Calculated properties

Q: What does r2SCAN meta-GGA give for MgGa2SiN4 [Pmn21]?
A: The high-frequency dielectric constant is 4.68.

Task: estimate the r2SCAN meta-GGA result for Ag2SnSeS2 [Cmc21].
Answer: high-frequency dielectric constant 8.67

Q: What does DFT (PBEsol) give for beta-germanium nitride [P63/m]?
A: The high-frequency dielectric constant is 5.18, the frequency of the softest optical mode at the Brillouin-zone center is 105 cm⁻¹, the highest zone-centre phonon wavenumber with the longitudinal-optical (LO) correction is 905 cm⁻¹ and the spectral width with ε′ < 0 between 770 and 1250 cm⁻¹ is 98.9 cm⁻¹.

Q: What does HSE06, on the structure from r2SCAN+U give for HfMoO4 [Cmmm]?
A: The high-frequency dielectric constant is 5.33.

Q: What does HSE06 hybrid DFT give for Sr3W2O9 (strontium tungsten oxide) [R-3c]?
A: The high-frequency dielectric constant is 4.12, the frequency of the softest optical mode at the Brillouin-zone center is -59 cm⁻¹ and the highest zone-centre phonon wavenumber with the longitudinal-optical (LO) correction is 918 cm⁻¹.

Q: What does r2SCAN meta-GGA give for Hf3SnO8 (hafnium tin oxide) [P1]?
A: The high-frequency dielectric constant is 4.46, the frequency of the softest optical mode at the Brillouin-zone center is 103 cm⁻¹, the highest zone-centre phonon wavenumber with the longitudinal-optical (LO) correction is 781 cm⁻¹ and the mean wavenumber of the polar vibrational modes is 223 cm⁻¹.

Task: estimate the HSE06, on the structure from r2SCAN+U result for Zn2MnTa2O8 [C2/c].
Answer: high-frequency dielectric constant 4.19

As measured, MgSiP2 (I-42d) has an electronic permittivity of 7.423 (single crystal, in the basal plane, ellipsometry).
Q: What does r2SCANh give for chalcopyrite magnesium silicon phosphide [I-42d]?
A: The high-frequency dielectric constant is 7.31, the frequency of the softest optical mode at the Brillouin-zone center is 135 cm⁻¹ and the highest zone-centre phonon wavenumber with the longitudinal-optical (LO) correction is 531 cm⁻¹.

Q: What does r2SCAN meta-GGA give for K2CdSiO4 [Pca21]?
A: The high-frequency dielectric constant is 2.81, the frequency of the softest optical mode at the Brillouin-zone center is 21 cm⁻¹, the highest zone-centre phonon wavenumber with the longitudinal-optical (LO) correction is 962 cm⁻¹ and the mean wavenumber of the polar vibrational modes is 26 cm⁻¹.

Task: estimate the r2SCANh result for Ba2In2O5 [Ima2].
Answer: high-frequency dielectric constant 3.91, frequency of the softest optical mode at the Brillouin-zone center 81 cm⁻¹ and highest zone-centre phonon wavenumber with the longitudinal-optical (LO) correction 657 cm⁻¹

Task: estimate the r2SCAN meta-GGA result for ScSbS3 [P21/m].
Answer: high-frequency dielectric constant 8.16

Q: What does r2SCAN meta-GGA give for zircon-type ScAsO4 [I41/amd]?
A: The high-frequency dielectric constant is 3.84, the frequency of the lowest-lying optical mode is 96 cm⁻¹, the highest zone-centre phonon wavenumber with the longitudinal-optical (LO) correction is 951 cm⁻¹ and the Pekar factor 1/ε∞ − 1/ε_0 is 0.1818.

Task: estimate the r2SCANh result for Ba3SeO6 [R-3].
Answer: high-frequency dielectric constant 3.78, frequency of the softest optical mode at the Brillouin-zone center 57 cm⁻¹ and highest zone-centre phonon wavenumber with the longitudinal-optical (LO) correction 721 cm⁻¹

Q: What does r2SCANh give for BaPd2S4 (barium palladium sulfide) [P21/m]?
A: The high-frequency dielectric constant is 8.03, the frequency of the softest optical mode at the Brillouin-zone center is 59 cm⁻¹ and the highest zone-centre phonon wavenumber with the longitudinal-optical (LO) correction is 495 cm⁻¹.

Q: What does PBE0 give for Sr3Hf2O7 [Ccce]?
A: The high-frequency dielectric constant is 3.69, the frequency of the softest optical mode at the Brillouin-zone center is -85 cm⁻¹ and the highest zone-centre phonon wavenumber with the longitudinal-optical (LO) correction is 826 cm⁻¹.

Task: estimate the r2SCANh result for Sr3WO6 [P21/c].
Answer: high-frequency dielectric constant 3.76, frequency of the softest optical mode at the Brillouin-zone center 71 cm⁻¹ and highest zone-centre phonon wavenumber with the longitudinal-optical (LO) correction 815 cm⁻¹